Simulation summary

W8NbMo (P-1)
functional: PET-OMAD-S (machine-learned potential)
remark: without LO-TO splitting
maximum zone-center phonon frequency (no LO-TO splitting): 250 cm-1

PtCuAl2 (Cmme, orthorhombic)
functional: GGA-PBEsol
lowest Γ-point phonon frequency excluding acoustic modes (imaginary reported as negative): 88.48 cm-1
electron-phonon interaction constant lambda: 0.272
electron MFP at 300 K: 14.55 nm

Ga2GeTe (I-42d, tetragonal), +2% (001) biaxial strain
functional: CAM-B3LYP
calculated Eg (direct): 2.857 eV
ΔE vs. the undeformed cell: 6.331 meV/atom
⟨σ∥⟩ (tension positive): 1.849 GPa

BaHOBr (P6_3mc, hexagonal)
functional: HSE06
cell volume per atom: 24.0 Å3/atom

Sr2ZnO2Br2 (C2/m, monoclinic), -0.5% (100) biaxial strain
functional: HSE06+BSE
index of refraction n at a wavelength of 589 nm accounting for electron-hole attraction: 2.058

Mn2FeNi9 (P-3m1, trigonal)
functional: MACE-MPA-0 (machine-learned potential)
cell volume per atom: 11.3 Å3/atom

Ca2RuZn3 (R-3m, rhombohedral)
functional: r²SCAN
electronic DOS in a window of about ±0.2 eV centered on the Fermi energy: 0.468 states/eV per atom
direction-averaged Drude plasma frequency: 3.199 eV
intraband plasma frequency ωp (E ∥ ab): 2.991 eV
unscreened plasma frequency along c: 3.578 eV
bulk resistivity × MFP, directional mean: 21.56 10⁻¹⁶ Ω m²
product of resistivity and electron mean free path in the ab plane: 24.52 10⁻¹⁶ Ω m²

CaZnSi2N4 (I-4, tetragonal)
functional: AFQMC
atomisation energy per atom: 5.121 eV per atom

ordered Mg0.5Zn0.5Te (Pmc2_1, orthorhombic), biaxially strained by +2.4% in the (100) plane, cell otherwise fixed
functional: r²SCAN
remark: without LO-TO splitting
maximum zone-center phonon frequency (no LO-TO splitting): 243 cm-1

RbK2NbO4 (I-42m, tetragonal)
functional: HSE06
calculated energy gap: 5.16 eV

TlCoCl3 (thallium cobalt trichloride) (P6_3/mmc, hexagonal), -1.6% (10-10) biaxial strain
functional: r²SCAN
cell volume per atom: 24.1 Å3/atom

Ti4AsPS4 (P2/m)
functional: r2SCAN+D3(BJ)
crystal density: 3.939 g cm⁻³
mean NN distance: 2.429 Å
a-axis lattice constant: 6.015 Å
b lattice parameter: 3.462 Å
unit-cell parameter c: 8.849 Å
cell angle beta (conventional cell): 103.2 degrees

Zn4As2IBr (I-4, tetragonal), +0.8% (100) biaxial strain
functional: GGA-PBEsol
ΔE vs. the undeformed cell: 0.490 meV/atom
⟨σ∥⟩ (tension positive): 0.382 GPa

Pb2CGe (P-4m2, tetragonal)
functional: GGA-PBEsol
lowest Γ-point phonon frequency excluding acoustic modes (imaginary reported as negative): 20.49 cm-1

CsKBi2O4 (C2, monoclinic)
functional: GGA-PBEsol
polycrystalline longitudinal sound velocity: 2.372 km/s
transverse sound velocity vt of the polycrystalline aggregate: 1.272 km/s
ΘD (elastic): 151.2 K

Si3Ge2Sn (I-4m2), -1.2% uniaxial strain along [001]
functional: r²SCAN
lowest Γ-point phonon frequency excluding acoustic modes (imaginary reported as negative): 67.80 cm-1
mean phonon thermal conductivity κph at a temperature of 300 K: 30.50 W/m-K
phonon thermal conductivity perpendicular to the c-axis at 300 K: 35.75 W/m-K
average κL at 300 K (isotopically pure): 33.93 W/m-K

TiMoAl2 (Imm2, orthorhombic)
functional: BEEF-vdW
enthalpy of formation: -0.28 eV per atom

LiSrCuClF5 (P1, triclinic)
functional: r²SCAN
enthalpy of formation: -2.67 eV per atom

AsSeCl (C2/m, monoclinic)
functional: optB88-vdW
enthalpy of formation: -0.47 eV per atom

MgZnCdGe3As6 (P1, triclinic)
functional: GGA-PBEsol
cell volume per atom: 24.0 Å3/atom

Cs2NiF5 (P4/mmm, tetragonal)
functional: GGA-PBEsol
remark: doubtful
hole effective mass (harmonic mean over directions): 0.856 m₀

ScPtSn (P63mc)
functional: r²SCAN
enthalpy of formation: -1.04 eV per atom

Pd2AgSn (Fm-3m)
functional: GGA-PBEsol
c44: 71.86 GPa
isotropic Poisson ratio (VRH): 0.426

In2Ga2P3As (P-4m2, tetragonal)
functional: r²SCAN
enthalpy of formation: -0.41 eV per atom

Tl3VS4 (thallium vanadium sulfide) (I-43m, cubic)
functional: PBEsol+DMFT
maximum long-time d-shell magnetic moment in the paramagnetic phase: 0.053 Bohr magnetons
largest unscreened (instantaneous) d-shell local moment: 1.727 Bohr magnetons

CaCd2Ga2N4 (Cm, monoclinic)
functional: HSE06
calculated energy gap: 1.16 eV

chalcopyrite magnesium silicon phosphide, +3% [100] uniaxial strain
functional: M06-SX
calculated Eg (direct): 1.866 eV
measured: unstrained MgSiP2 (chalcopyrite, I-42d): band gap 2.03 eV (298 K, pseudodirect, E perpendicular to c, photoconductivity)

MgScNO (P4/mmm, tetragonal), +2.4% [001] uniaxial strain
functional: r²SCAN
cell volume per atom: 10.7 Å3/atom

GaAl2BN4 (I-42m, tetragonal), -1% (001) biaxial strain
functional: GGA-PBEsol
static dielectric constant: 9.5

manganese aluminum boride MAB phase, biaxially strained by +3% in the (001) plane, cell otherwise fixed
functional: r2SCAN+rVV10
electronic DOS in a window of about ±0.2 eV centered on the Fermi energy: 0.708 states/eV per atom
degree of spin polarisation around EF: -47.09 %
largest local magnetic moment (spin contribution): 2.285 Bohr magnetons
measured: unstrained Mn2AlB2 (Cmmm): ordered moment 0.71 μB (for Mn, 1.6 K, neutron powder diffraction)

Cu2HgGeSSe3 (Cm, monoclinic)
functional: CAM-B3LYP
cell volume per atom: 22.9 Å3/atom

LiZrRhPb (F-43m, cubic)
functional: GGA-PBEsol
enthalpy of formation: -0.56 eV per atom